Computed values

When Mo3Pt [P2/m] is calculated with DFT-LDA, the calculated VBM–CBM gap is 0.00 eV. As measured, Mo3Pt (A15, Pm-3n) has a band gap of 0 eV (a metal, no gap). We ran HSE06 hybrid DFT on Li2Ga [Cmcm] (+2% uniaxial strain along [010], other dimensions held) and found that its calculated VBM–CBM gap is 0.00 eV. We ran HSE12s on BaAu2SiSe2Te2 [C2] (remark: without LO-TO splitting) and found that its highest optical phonon frequency at Γ is 413 cm-1. We ran r2SCAN meta-GGA on ZrHfRu2 [P4/mmm] (on the lattice of ZrTaRu2) and found that its ρ_ab (phonon-limited, 300 K) is 5.851 μΩ cm, its c-axis resistivity due to electron-phonon scattering at 300 K is 7.683 μΩ cm, its electron-phonon interaction constant lambda is 0.146 and its electron MFP at 300 K is 36.81 nm. We ran DFT-LDA on Ta3Mo5 [Cmmm] and found that its cell volume per atom is 15.8 Å³/atom. When Ca5VO6 [C2/m] (+1% uniaxial strain along [010]) is calculated with HSE06 hybrid DFT (remark: not the ground state), the cell volume per atom is 13.1 Å³/atom. We ran HISS on In2Ga3P3As2 [R3m] and found that its calculated VBM–CBM gap is 1.31 eV. When Al7GaC2O8 [Cm] is calculated with r2SCAN+D4 (remark: doubtful: it includes the strain energy of another functional's geometry), the ΔE_f is -2.42 eV atom⁻¹. We ran PBEsol+SOC on MoSTe [C2/m] (constrained to the HfSTe lattice) and found that its density of states within about 0.2 eV of the Fermi energy is 0.941 states/eV per atom and its largest local magnetic moment (spin contribution) is 0.004 μB. When Sn2PtS5Se [P3m1] is calculated with CAM-B3LYP, the calculated VBM–CBM gap is 3.96 eV. When Ga5Al3TeSe7 [P3m1] (ε_biax = -2.25% in the (0001) plane) is calculated with SCAN, the calculated VBM–CBM gap is 0.37 eV. We ran HSE12 on IrSn2 [P4_2/mnm] and found that its calculated VBM–CBM gap is 0.00 eV. Measurements on IrSn2 (Fm-3m) find a band gap of 0 eV (a metal, no gap). When CaLaPd2As2 [P-3m1] is calculated with optB88-vdW (remark: doubtful: the average over energy may be far from the value at the Fermi level itself, and can even change the other way), the density of states within about 0.2 eV of the Fermi energy is 0.345 states/eV per atom. We ran PET-OMat-S (machine-learned potential) on cesium lead iodide [Cmcm] and found that its ΔE_f is -1.17 eV atom⁻¹. Measurements on CsPbI3 (Pnma) find a formation enthalpy of -538.9 kJ/mol (solution calorimetry in DMSO). We ran SCAN on AgCu [P6_3/mmc] (constrained to the SnCu lattice) and found that its density of states within about 0.2 eV of the Fermi energy is 0.283 states/eV per atom and its mean Fermi velocity ⟨v_F⟩ is 8.601 10⁵ m/s. When SnMgTe2 [P3m1] is calculated with DFT-LDA (remark: without LO-TO splitting), the highest optical phonon frequency at Γ is 277 cm-1.